First-principles data

| crystal | space group | system | theory | result | measured |
|---|---|---|---|---|---|
| Sr₂NbVO₆ | #12 | - | DFT-HSE06 | electronic permittivity 4.97; refractive index 2.23; birefringence 0.026; reflectance below the gap 0.145; electronic polarisability 16.9 Å³ per formula unit | - |
| Cu2O | I41/amd | - | DFT-r2SCAN | powder d 0.00 pm/V; largest d with pump and harmonic polarised alike 0.00 pm/V | - |
| β-PrZnPO | - | T = 600 K | DFT-r2SCAN | lattice thermal conductivity 4.6 W/(m K); isotopically pure lattice thermal conductivity 4.6 W/(m K); lattice thermal conductivity in 100 nm grains 3.0 W/(m K); lattice thermal diffusivity 2.1 mm²/s; isochoric heat capacity 2.21 MJ/(m³ K); heat capacity weighted anharmonic linewidth percent of frequency 4.0 | - |
| KFeF4 | Cmcm | - | DFT-HSE06 | electronic permittivity 2.19; refractive index 1.48; birefringence 0.019; reflectance below the gap 0.037; electronic polarisability 6.20 Å³ per formula unit | - |
| La2Cl5 | P21/m | - | r2SCAN+rVV10 | mean on site force constant (La) 128 N/m; mean on site force constant (Cl) 64 N/m | - |
| Na2PdP2O7 | C2/c | at 300 K | DFT-r2SCAN | lattice thermal conductivity (a) 2.1 W/(m K); lattice thermal conductivity (b) 1.5 W/(m K); lattice thermal conductivity (c) 2.3 W/(m K) | - |
| V3CAs | Cmcm | - | DFT-r2SCAN | volume 12.0 Å³/atom | volume = 12.21 Å³/atom (diffraction) |
| SiN₂ | #205 | - | DFT-r2SCAN | highest mode slope 3.1 cm-1/GPa; highest mode Gruneisen parameter 1.08; least Gruneisen parameter of modes from 50 cm-1 0.71; bulk modulus 351 GPa | bulk modulus = 354 GPa |